{"formula": "MoPt2-type VPt₂", "experiment": "formation enthalpy = -111.6 kJ/mol (direct synthesis calorimetry at 1473 K)", "xc": "HSE06", "formation energy per atom [eV atom⁻¹]": -0.64}
{"formula": "CdLa₃Y₂", "sg": "P4/mmm", "xc": "mBEEF", "formation energy per atom [eV atom⁻¹]": -0.09}
{"formula": "CrB-type YGe", "sg": "Cmcm", "xc": "r2SCAN", "formation energy per atom [eV atom⁻¹]": -1.00}
{"formula": "KCdSbCl₆", "sg": "P312", "xc": "r2SCAN", "formation energy per atom [eV atom⁻¹]": -1.41}